Calculated properties

According to SCAN+rVV10, Al4GaB7P12 (Cm) (close pair) has a computed maximum bandgap in the neighbourhood of the Fermi energy of 0.557 eV and a computed HOMO-LUMO energy gap ΔEHL of 0.557 eV.

At the BEEF-vdW level, a neutral Se vacancy defect (site 3 of 5) in monoclinic ordered Hf0.2Zr0.8Se2 (C2/m, no. 12) (30-atom cell) (remark: doubtful: the moment doesn't fit the electron count, so bands are partly filled on this k-mesh) shows a computed maximum bandgap in the neighbourhood of the Fermi energy of 0.680 eV and a computed HOMO-LUMO energy gap ΔEHL of 0.000 eV.

According to DFT (LDA), a neutral Al vacancy (site 3 of 5) in GaAl5N6 (Amm2) (48-atom cell) (remark: doubtful: the moment doesn't fit the electron count, so bands are partly filled on this k-mesh) has a computed maximum bandgap in the neighbourhood of the Fermi energy of 2.780 eV and a computed HOMO-LUMO energy gap ΔEHL of 0.000 eV.

At the DFT-PBEsol level, orthorhombic CsCuBi2S4 (Cmcm, no. 63) shows a computed maximum bandgap in the neighbourhood of the Fermi energy of 0.422 eV and a computed HOMO-LUMO energy gap ΔEHL of 0.422 eV.

At the WC level, Na4AgI5 (R-3m) shows a computed maximum bandgap in the neighbourhood of the Fermi energy of 2.562 eV and a computed HOMO-LUMO energy gap ΔEHL of 2.562 eV.

At the hybrid DFT (HSE06) level, a neutral Cl vacancy (site 3 of 8) in W6PCl17 (Imm2) (24-atom cell) (remark: doubtful: the moment doesn't fit the electron count, so bands are partly filled on this k-mesh) shows a computed maximum bandgap in the neighbourhood of the Fermi energy of 0.241 eV, a computed HOMO-LUMO energy gap ΔEHL of 0.000 eV, a net spin magnetic moment per cell of 2 Bohr magnetons and a largest atomic spin magnetic moment of 0.357 Bohr magnetons.

According to DFT (LDA), Cl on the Se site in tetragonal Y2CdSe4 (I41/amd, no. 141) (1 in 16) has a computed maximum bandgap in the neighbourhood of the Fermi energy of 0.587 eV and a computed HOMO-LUMO energy gap ΔEHL of 0.000 eV.

According to HISS, tetragonal Cs3IrO4 (I4/mmm, no. 139) (remark: doubtful) has a computed maximum bandgap in the neighbourhood of the Fermi energy of 2.366 eV.

According to HISS, Ge on the Sn site in tetragonal strontium orthostannate (Sr2SnO4) (P42/ncm, no. 138) (1 in 4) has a computed maximum bandgap in the neighbourhood of the Fermi energy of 5.825 eV and a computed HOMO-LUMO energy gap ΔEHL of 5.825 eV. Measurements on undoped Sr2SnO4 (Cmce) find an optical gap of 4.6 eV (roughly, at an unstated temperature, by optical absorption).

At the hybrid DFT (HSE06) level, Al on the Sn site in stannite Ag2ZnSnTe4 (1 in 4) shows a computed maximum bandgap in the neighbourhood of the Fermi energy of 0.454 eV and a computed HOMO-LUMO energy gap ΔEHL of 0.000 eV.

At the hybrid DFT (HSE06) level, LiNbOsSn (F-43m) shows a computed maximum bandgap in the neighbourhood of the Fermi energy of 0.898 eV and a computed HOMO-LUMO energy gap ΔEHL of 0.898 eV.

According to OFR2, tetragonal Fr4TlF5 (I4, no. 79) has a computed maximum bandgap in the neighbourhood of the Fermi energy of 4.487 eV and a computed HOMO-LUMO energy gap ΔEHL of 4.487 eV.

According to PBE0-1/3, monoclinic Zn3Mo2O9 (P21/m, no. 11) has a computed maximum bandgap in the neighbourhood of the Fermi energy of 6.060 eV and a computed HOMO-LUMO energy gap ΔEHL of 6.060 eV.

According to DFT-PBEsol, N on the O site in tetragonal yttrium oxychloride (P4/nmm, no. 129) (1 in 8) has a computed maximum bandgap in the neighbourhood of the Fermi energy of 3.774 eV and a computed HOMO-LUMO energy gap ΔEHL of 0.150 eV.

At the PBE0 level, Li substituting for Cu in Sc6Cu2O (P21/c) (1 in 8) shows a computed maximum bandgap in the neighbourhood of the Fermi energy of 0.726 eV and a computed HOMO-LUMO energy gap ΔEHL of 0.726 eV.

According to DSH, Cd substituting for B in CaB2N4H16 (C2/m) (1 in 6) (remark: doubtful) has a computed maximum bandgap in the neighbourhood of the Fermi energy of 4.454 eV.

According to hybrid DFT (HSE06), triclinic Ga5Al2Sb7 (P1, no. 1) has a computed maximum bandgap in the neighbourhood of the Fermi energy of 1.248 eV and a computed HOMO-LUMO energy gap ΔEHL of 1.248 eV.

According to HSE06+D3(BJ), trigonal HfSn2S3Se3 (P3m1, no. 156) has a computed maximum bandgap in the neighbourhood of the Fermi energy of 1.367 eV and a computed HOMO-LUMO energy gap ΔEHL of 1.367 eV.

According to GFN1-xTB (tight binding), Ge on the Mo site in 2H-molybdenum disulphide (1 in 8) (remark: doubtful: it relaxed to a cell whose proportions differ from the given one's by over 8%) has a computed maximum bandgap in the neighbourhood of the Fermi energy of 0.228 eV and a computed HOMO-LUMO energy gap ΔEHL of 0.000 eV.

At the hybrid DFT (HSE06) level, a neutral S vacancy defect (3-fold site) in monoclinic K2TiS3 (C2/c, no. 15) (24-atom cell) shows a computed maximum bandgap in the neighbourhood of the Fermi energy of 2.059 eV and a computed HOMO-LUMO energy gap ΔEHL of 0.742 eV.

According to DSH, pyrite-type SiN2 has a computed maximum bandgap in the neighbourhood of the Fermi energy of 7.502 eV and a computed HOMO-LUMO energy gap ΔEHL of 7.502 eV.

According to r2SCAN0, C substituting for P (site 2 of 2) in InGa2PAs2 (P3m1) (1 in 8) has a computed maximum bandgap in the neighbourhood of the Fermi energy of 1.164 eV and a computed HOMO-LUMO energy gap ΔEHL of 0.000 eV.

At the DFT (r2SCAN) level, a neutral Pt interstitial in BaIrPtO6 (P312) (27-atom cell) shows a computed maximum bandgap in the neighbourhood of the Fermi energy of 0.448 eV and a computed HOMO-LUMO energy gap ΔEHL of 0.074 eV.

According to DFT (r2SCAN), Ag on the Hg site (site 2 of 4) in triclinic BeHg2Te3 (P1, no. 1) (1 in 8) has a computed maximum bandgap in the neighbourhood of the Fermi energy of 0.463 eV and a computed HOMO-LUMO energy gap ΔEHL of 0.000 eV.

At the hybrid DFT (HSE06) level, In substituting for Sn in KSnH (P-1) (1 in 12) shows a computed maximum bandgap in the neighbourhood of the Fermi energy of 0.485 eV, a computed HOMO-LUMO energy gap ΔEHL of 0.485 eV, a net spin magnetic moment per cell of 1 Bohr magnetons and a largest atomic spin magnetic moment of 0.137 Bohr magnetons.

At the hybrid DFT (HSE06) level, As on the Te site (next to 4 Cd) in monoclinic PbCd3Se2Te2 (Cm, no. 8) (1 in 8) (remark: doubtful: the k-mesh, or the interpolation on it, may be too coarse) shows a computed maximum bandgap in the neighbourhood of the Fermi energy of 1.421 eV.

According to DD-RSH-CAM, K2AgCoH6 (P-3m1) has a computed maximum bandgap in the neighbourhood of the Fermi energy of 5.128 eV and a computed HOMO-LUMO energy gap ΔEHL of 5.128 eV.

At the DSH level, orthorhombic zinc tantalate (ZnTa2O6) (Imm2, no. 44) shows a computed maximum bandgap in the neighbourhood of the Fermi energy of 5.382 eV and a computed HOMO-LUMO energy gap ΔEHL of 5.382 eV. As measured, ZnTa2O6 (Pbcn) has a band gap of 4.36 eV.

At the LDA (VWN) level, 2H-tin(IV) sulfide (P-3m1, no. 164) shows a computed maximum bandgap in the neighbourhood of the Fermi energy of 1.248 eV and a computed HOMO-LUMO energy gap ΔEHL of 1.248 eV. Measurements on SnS2 (P-3m1) find a band gap of 2.1 eV (n-type).

According to DD-r2SCANH, a neutral Si interstitial in SiCl2 (Pnma) (24-atom cell) has a computed maximum bandgap in the neighbourhood of the Fermi energy of 3.687 eV and a computed HOMO-LUMO energy gap ΔEHL of 3.687 eV.

According to hybrid DFT (HSE06), a neutral O vacancy (next to 1 Ge and 3 Zn) in Zn4SnGeO8 (C2/m) (28-atom cell) has a computed maximum bandgap in the neighbourhood of the Fermi energy of 2.155 eV and a computed HOMO-LUMO energy gap ΔEHL of 2.155 eV.

At the GW (G₀W₀@PBE) level, monoclinic BeAs2 (C2/c, no. 15) shows a computed maximum bandgap in the neighbourhood of the Fermi energy of 0.929 eV and a computed HOMO-LUMO energy gap ΔEHL of 0.929 eV.